Calculations on Fe2Ni3Cu [P4/mmm] with WC yield a theoretical band-gap energy of 0.0 eV.

Calculations on Ga<sub>2</sub>TeSe [R-3m] ([11-20]–[1-100] shear strain: +1.5%) with BEEF-vdW yield a theoretical band-gap energy of 0.0 eV. In the lab, GaTe0.5Se0.5 (alloy, monoclinic, C2/m) shows a band gap of 1.8 eV (nanostructure, photoluminescence).

Calculations on LuGaAl2O6 [R3m] with r2SCAN yield a theoretical band-gap energy of 3.5 eV.

With HSE06, we obtain for fluorite-type SrCl<sub>2</sub> a theoretical band-gap energy of 6.5 eV. Experiment gives it a band gap of 7.5 eV.

With HSE06, we obtain for HgGa<sub>4</sub>Sb<sub>4</sub>Te [R3m] (+1% uniaxial strain parallel to [11-20]) a theoretical band-gap energy of 0.4 eV.

With HSE06, we obtain for Lu<sub>2</sub>RuNi<sub>3</sub> [R-3m] ((10-10) in-plane biaxial strain of -3.6%, no out-of-plane cell relaxation) a theoretical band-gap energy of 0.0 eV.

With RS-DDH, we obtain for Sr<sub>5</sub>MgO<sub>6</sub> [C2/m] (+2% isotropic strain within the (100) plane) a theoretical band-gap energy of 5.8 eV.

With HSE06, we obtain for TiMo<sub>2</sub>SiC<sub>4</sub> [P3m1] a theoretical band-gap energy of 0.0 eV.